At the DFT-r2SCAN level, Sc2Te3 (space group Fddd) shows a bulk modulus K of 39 GPa.

At the DFT-r2SCAN level, Be9C3N2 (space group Pnnm) shows a bulk modulus K of 205 GPa.

At the DFT-r2SCAN level, Tl₂AlCl₉ (space group C222₁, orthorhombic) shows a bulk modulus K of 6 GPa.

According to r2SCAN+rVV10, Ca₃GeSe₂S₂ (space group Cm, monoclinic) has a bulk modulus K of 50 GPa.

At the DFT-PBEsol level, TaNi12Ge3 (space group P4/mmm) shows a bulk modulus K of 224 GPa.

At the DFT-r2SCAN level, YScZrPbB₃N (space group P6̄m2, hexagonal) shows a bulk modulus K of 126 GPa.

According to r2SCAN+U+rVV10, ThTaMoO₆ (space group Pna2₁, orthorhombic) has a bulk modulus K of 195 GPa.

At the r2SCAN+rVV10 level, alpha-GeS shows a bulk modulus K of 33 GPa. Experiment gives it a bulk modulus of 40.7 GPa (alpha-SnS type).

At the DFT-r2SCAN level, Sc2IrO6 (space group P42/mnm) shows a bulk modulus K of 195 GPa.

According to r2SCAN+rVV10, Sr₃Cl₂F₄ (space group P4/nmm, tetragonal) has a bulk modulus K of 63 GPa.

According to r2SCAN+U, K₂FeTiO₄ (space group Pca2₁, orthorhombic) has a bulk modulus K of 52 GPa.

At the DFT-r2SCAN level, As₂O₅ (space group P2₁/c, monoclinic) shows a bulk modulus K of 104 GPa. Experiment gives As2O5 (P212121) a bulk modulus of 78.1 GPa.

At the DFT-PBEsol level, Zr₂Ta₂C₃As (space group P6₃/mmc, hexagonal) shows a bulk modulus K of 239 GPa.

According to DFT-r2SCAN, Zr₄Al₄C₇ (space group P3̄m1, trigonal) has a bulk modulus K of 203 GPa.

According to DFT-PBEsol, FeNb₂O₃ (space group P4/mmm, tetragonal) has a bulk modulus K of 219 GPa.

According to r2SCAN+rVV10, LiGdMg₂(BF₄)₈ (space group C2/m, monoclinic) has a bulk modulus K of 24 GPa.

At the DFT-r2SCAN level, VRu₃ (space group P6₃/mmc, hexagonal) shows a bulk modulus K of 293 GPa.

At the DFT-r2SCAN level, TiGe (space group Pnma, orthorhombic) shows a bulk modulus K of 136 GPa.

According to DFT-r2SCAN, Sr₂SiO₄ (space group Pnma, orthorhombic) has a bulk modulus K of 82 GPa.

At the DFT-r2SCAN level, TiAg₂Al₅ (space group P4/mmm, tetragonal) shows a bulk modulus K of 114 GPa.

According to DFT-r2SCAN, Sc₈As₃Se₄ (space group C2/m, monoclinic) has a bulk modulus K of 83 GPa.

At the DFT (LDA) level, Ni₂Sn₅ (space group I4/mmm, tetragonal) shows a bulk modulus K of 90 GPa.

According to r2SCAN+rVV10, Mg₄Te₃Se (space group P4̄m2, tetragonal) has a bulk modulus K of 41 GPa.

At the r2SCAN+rVV10 level, NaGaGe (space group P4/nmm) shows a bulk modulus K of 40 GPa.

According to r2SCAN+rVV10, YGaTe (space group P3̄m1, trigonal) has a bulk modulus K of 33 GPa.

At the DFT-r2SCAN level, TbCu4Cd (space group F-43m) shows a bulk modulus K of 115 GPa.

According to DFT-r2SCAN, Gd₂Zr₂O₇ (space group Cc, monoclinic) has a bulk modulus K of 177 GPa. In experiments on Gd2Zr2O7 (Fd-3m), the bulk modulus is 174 GPa (ultrasonic pulse-echo).

At the DFT-r2SCAN level, BaTiN₂ (space group Pbca, orthorhombic) shows a bulk modulus K of 89 GPa.

According to DFT-r2SCAN, Cs₂TeO₄ (space group Pnma, orthorhombic) has a bulk modulus K of 21 GPa.

According to DFT-r2SCAN, LiVP (space group P4/nmm, tetragonal) has a bulk modulus K of 67 GPa.

At the r2SCAN+rVV10 level, AgTaWS₄ (space group Cmcm, orthorhombic) shows a bulk modulus K of 80 GPa.

At the DFT-r2SCAN level, LaScZr₂S₆ (space group C2/m, monoclinic) shows a bulk modulus K of 70 GPa.